Calculated properties

ordered MnPS₁.₅Se₁.₅ [R3], +1% (0001) biaxial strain, out-of-plane dimension fixed by vdW-DF-cx => net magnetization 0.00 μB per atom
Al2NP [R3m], +2% biaxial strain in the (11-20) plane, other dimensions held by DFT-LDA => energy relative to the unstrained structure 10.35 meV per atom, mean in-plane normal stress in the tension-positive convention 5.480 GPa
CdInAlTe₄, two-dimensional crystal by HSE06@PBE => calculated min. direct gap 0.974 eV
Zr₄MoC₅ [R3̄m] by r2SCAN meta-GGA => calculated electronic band gap 0.00 eV
ordered SrZr₀.₅Ti₀.₅O₃ [I4/m], -2.25% [110] uniaxial strain, lateral dimensions fixed by rigid-ion Morse (force field) => energy relative to the unstrained structure 5.935 meV per atom, uniaxial tensile stress (negative in compression) -6.683 GPa
ordered Si₀.₅Ge₀.₅C₇ [Imm2], (100) in-plane biaxial strain of +0.75% by WC => calculated electronic band gap 1.32 eV
KInHf₂O₆ [P4/mmm], at 2.5 gigapascals by r2SCAN meta-GGA => volume strain εV -1.414 %
MgCuMn₄O₈ [F4̄3m] by DFT (PBEsol) => calculated electronic band gap 0.00 eV
SiC [Ama2] by DFT (PBEsol) => volumetric mass density 3.007 g/cc, average nearest-neighbour interatomic distance 1.715 Å, unit-cell edge length a 2.903 Å, b-axis length 9.027 Å, length of lattice vector c 6.761 Å, mean bond length between the C site and its 4 nearest neighbours 1.815 Å; vs experiment: SiC (α (mainly 6H), P63mc): density = 3216 kg/m³, or 3.216 g/cm³ (ceramic, hot-pressed, Al-based sintering aid)
PbO, sheet, on the lattice of SnO by DFT (PBEsol) (remark: doubtful: it relaxed to a cell whose proportions differ from the given one's by over 8%) => VBM depth below vacuum 5.04 eV
CaCuP [P6₃/mmc], (0001) in-plane biaxial strain of -1% by optB88-vdW => DOS within ~0.2 eV of EF 0.166 states/eV per atom
ordered Sn₀.₅Ge₀.₅O, two-dimensional crystal, uniaxial strain εxx = -1.2%, x ∥ shortest lattice vector by WC => calculated min. direct gap 3.178 eV
Ba₂TiSnO₆ [P4/mmm], (001) in-plane biaxial strain of -2% by revPBE => calculated min. direct gap 2.726 eV
fluorite-type CoSi₂, (001) in-plane biaxial strain of +1.6% by DFT (PBEsol) => DOS within ~0.2 eV of EF 0.346 states/eV per atom, mean Fermi speed 7.344 10⁵ m/s, energy relative to the unstrained structure 4.224 meV per atom, mean in-plane normal stress in the tension-positive convention 3.442 GPa
CoAgCu₂ [R3m] by EAM (force field) => minimum optical phonon frequency ω_min at the Γ point (imaginary modes negative) 59.81 cm⁻¹
HfZr₂NbO₈ [I4̄] by DFT (PBEsol) => atomic volume 10.9 A^3/atom
ordered Zr₀.₂₅Ti₀.₇₅O₂ [C222], under uniaxial strain of +1.5% in the [001] direction by DFT-LDA => conduction-band effective mass 0.60 m_0
Li₂AgNbO₄ [P6̄m2] by rSCAN => DOS within ~0.2 eV of EF 0.183 states/eV per atom
ordered Sn₀.₂₅Si₀.₇₅O₂ [C2/m], [100], [010] shear strain component = +3% by MACE-MPA-0 (machine-learned potential) => energy relative to the unstrained structure 4.499 meV per atom, shear stress τ 5.274 GPa
MgNb₃ [Pm3̄n] by DFT (PBEsol) => atomic volume 17.8 A^3/atom
MnBi₂Te₄, two-dimensional crystal by HSE06 hybrid DFT => VBM depth below vacuum 5.24 eV
TaMoS2Se2 [P-6m2], -3% biaxial strain in the (0001) plane, other dimensions held by PBE+D3(BJ) => DOS within ~0.2 eV of EF 0.596 states/eV per atom, energy relative to the unstrained structure 28.38 meV per atom, mean in-plane normal stress in the tension-positive convention -7.793 GPa
ordered Cd₀.₅Zn₀.₅Se₀.₅Te₀.₅ [P3m1], fixed MgZnSeTe cell by DFT (PBEsol) => minimum optical phonon frequency ω_min at the Γ point (imaginary modes negative) 33.06 cm⁻¹
ordered PbS₀.₂₅Se₀.₂₅Te₀.₅ [R3m], (0001) in-plane biaxial strain of +1% by mBJ => conduction-band effective mass 0.18 m_0
Mo₃Mn₅Ni₃Al [P3m1] by DFT (PBE) => unit-cell edge length a 4.725 Å, length of lattice vector c 7.615 Å
Ga3P2As [P-4m2], +2.25% uniaxial strain along [100] by GFN1-xTB (tight binding) => atomic volume 23.2 A^3/atom
PdTeSe [P3m1], (0001) in-plane biaxial strain of -1.5% by DFT (PBE) (remark: doubtful) => mean Fermi speed 6.113 10⁵ m/s
1T-TiSe₂ by PBE+D3(BJ) (remark: without LO-TO splitting) => highest Γ-point phonon frequency 313 cm⁻¹
orthorhombic InS, [100], [001] shear strain component = +4.5% by HSE06@PBE => calculated electronic band gap 1.49 eV; vs experiment: unstrained InS (Pnnm): band gap = 1.9 eV (single crystal, 300 K, optical measurements)
Ag₃AsO₃ [R3c], +2% (0001) biaxial strain, out-of-plane dimension fixed by DFT (PBEsol) => hole effective mass (harmonic mean over directions) 1.155 m_0, energy relative to the unstrained structure 5.235 meV per atom, mean in-plane normal stress in the tension-positive convention 3.107 GPa
Nb4AlN5 [R-3m] by MACE-MPA-0 (machine-learned potential) => isotropic shear modulus μ (Hill approximation) 92.96 GPa, Young's modulus (Voigt–Reuss–Hill average) 252.1 GPa, elastic stiffness c11 402.7 GPa, elastic stiffness c12 228.8 GPa, elastic stiffness c13 248.7 GPa, elastic stiffness c33 365.9 GPa
ordered CoGe₀.₂₅Si₀.₇₅ [P2₁], under uniaxial strain of +3.6% in the [010] direction by DFT-LDA => DOS within ~0.4 eV of EF 0.551 states/eV per atom